First-principles data

At the rSCAN level, Sc4Hf2AlInC2 in I4/mmm shows a density of states N(E) averaged over approximately E_F ± 0.4 eV of 0.385 states/eV per atom.
According to TM, Ga5ScN6 in No. 156 has a V/N of 12.0 Å³ per atom.
According to HSE, Cu5Ti in No. 216 (remark: doubtful: it includes the strain energy of another functional's geometry) has a formation enthalpy of 0.05 eV atom⁻¹.
According to MGGAC, ZrSe2 in No. 12 (lattice fixed to that of ZrS2) has a theoretical band-gap energy of 0.61 eV. In experiments on unstrained ZrSe2 (1T, P-3m1), the band gap is 1.2 eV.
According to HSE, Sc3RhIn2 in P4/mmm has a V/N of 20.5 Å³ per atom.
At the HSE level, AuRhWV in No. 47 shows a formation enthalpy of -0.02 eV atom⁻¹.
According to r²SCAN, In2CuO4 in I4/mmm has a V/N of 11.4 Å³ per atom.
At the r²SCAN level, Li6KPO6 in No. 166 shows a hole effective mass (harmonic mean over directions) of 1.755 mₑ.
According to TPSS, Rh3PdTi4La2 in No. 38 (remark: doubtful: it includes the strain energy of another functional's geometry) has a formation enthalpy of -0.53 eV atom⁻¹.
According to PET-OMAD-S (machine-learned potential), W2TaMo3 in Cmm2 (remark: without LO-TO splitting) has an ω_max(Γ) of 243 1/cm.
According to GGA-PBEsol, Al4V4Nb3Ta in No. 25 has a bulk modulus K of 173 GPa.
At the r²SCAN level, AgLaSrGe in No. 216 shows a formation enthalpy of -0.55 eV atom⁻¹.
According to LDA, ZrBa2Li2Se3S2 in No. 12 (remark: doubtful: it includes the strain energy of another functional's geometry) has a mixing enthalpy with respect to C2/m Li2Ba2ZrS5 and C2/m Li2Ba2ZrSe5 of 13.78 meV atom⁻¹.
According to vdW-DF-cx, Zn5SSe4 in No. 82 has a hole effective mass (harmonic mean over directions) of 0.264 mₑ.
According to HISS, TiIr in P4/mmm has a density of states N(E) averaged over approximately E_F ± 0.2 eV of 0.482 states/eV per atom, an avg. Fermi velocity v_F of 6.344 10⁵ m/s and an energy relative to the Cmmm phase of 71.81 meV atom⁻¹.
According to HSE, AlTl2LiF6 in No. 225 has a V/N of 14.0 Å³ per atom.
According to GGA-PBEsol, IrRhIn2 in P4/mmm has a V/N of 16.4 Å³ per atom.
According to r²SCAN, NiAgIn in F-43m has a density of 8.518 g/cm3, a ⟨d_NN⟩ of 2.612 Å, an a of 6.031 Å and an average distance from the Ag site to its 4 nearest neighbors of 2.612 Å.
At the GGA-PBEsol level, Zn4MgO5 in No. 160 shows a theoretical band-gap energy of 0.89 eV. Measurements on Mg0.2Zn0.8O (wurtzite, P63mc) find a band gap of 3.58 eV (film, 300 K, UV-Vis transmittance and reflectance).
According to r2SCAN+rVV10, PbLiCsF6 in No. 149 has a theoretical direct band gap of 4.440 eV.
At the HISS level, Ge13C in I-4m2 (+2% biaxial strain in the (001) plane) shows a V/N of 21.2 Å³ per atom.
According to HSE, AlIn4Sb5 in No. 160 has a formation enthalpy of -0.22 eV atom⁻¹.
According to r²SCAN, In3As2 in No. 166 has a density of states N(E) averaged over approximately E_F ± 0.2 eV of 0.290 states/eV per atom.
According to BEEF-vdW, NiMoZrHf in No. 99 has a density of states N(E) averaged over approximately E_F ± 0.4 eV of 0.880 states/eV per atom.
According to PET-OMAD-S+D3(BJ) (machine-learned potential), In3Ga2Al2As7 in R3m has an arithmetic mean of the Voigt and Reuss shear moduli of 29.15 GPa, a Hill Young's modulus E_H of 75.95 GPa, a c11 of 108.5 GPa, a c12 of 43.99 GPa, a c13 of 37.30 GPa and a c33 of 123.8 GPa.
At the PET-MAD-S 1.6+D3(BJ) (machine-learned potential) level, BSF in No. 38 (remark: without LO-TO splitting) shows an ω_max(Γ) of 1337 1/cm.
According to MS0, Pd2ZrCa in No. 123 has a formation enthalpy of -0.73 eV atom⁻¹.
According to HSE, Bi4MgO8 in No. 2 (+1% biaxial strain parallel to (001)) has an a of 6.335 Å, a b lattice parameter of 6.310 Å, a unit-cell parameter c of 6.461 Å, a density of 8.163 g/cm3, a ⟨d_NN⟩ of 2.142 Å and a smallest first-neighbour distance of oxygen of 2.081 Å.
At the EAM (force field) level, γ-AlTi in No. 123 ([001] axis strained uniaxially by -2%) shows a frequency of the lowest Γ-point optical mode (negative values denote imaginary frequencies) of 286.7 1/cm.
At the GGA-PBEsol level, RhRb3F6 in No. 148 shows a density of 4.234 g/cm3, a ⟨d_NN⟩ of 2.218 Å, an a of 6.551 Å, a unit-cell parameter c of 14.98 Å and a mean nearest-neighbour (NN) distance of rubidium for a coordination number of 6 of 2.803 Å.
At the HSE level, CuRhLa2C in No. 123 shows a theoretical band-gap energy of 0.00 eV.
According to GGA-PBEsol, SrTiF6 in R-3 (remark: doubtful) has a hole effective mass (harmonic mean over directions) of 6.215 mₑ.